Computed values

With DFT-HSE06, we obtain for CoBa2I6 (C2/m) a total magnetic moment per atom of 0.33 Bohr magnetons per atom. With PBEsol+SOC, we obtain for Co4Pt2Ni2Al3Si (Fmm2) (remark: doubtful) a total magnetic moment per atom of 0.14 Bohr magnetons per atom. With DFT-r2SCAN, we obtain for FePt<sub>2</sub>Ni (No. 123) a total magnetic moment per atom of 1.29 Bohr magnetons per atom. Calculations on Heusler Co<sub>2</sub>MnGa (No. 225) with DFT (LDA) yield a total magnetic moment per atom of 1.02 Bohr magnetons per atom. As measured, it has a saturation moment per atom of 1.018 μB (single crystal, 5 K, SQUID magnetometry). Calculations on HfMnPt<sub>2</sub> (No. 139) with DFT-r2SCAN yield a total magnetic moment per atom of 1.05 Bohr magnetons per atom. With DFT-HSE06, we obtain for LaMnCoGe<sub>2</sub> (No. 119) a total magnetic moment per atom of 1.20 Bohr magnetons per atom. Calculations on RbGdIn2I6 (R3) with DFT-r2SCAN yield a total magnetic moment per atom of 0.70 Bohr magnetons per atom. Calculations on silver ferrite (No. 122) with AM05 yield a total magnetic moment per atom of 0.00 Bohr magnetons per atom.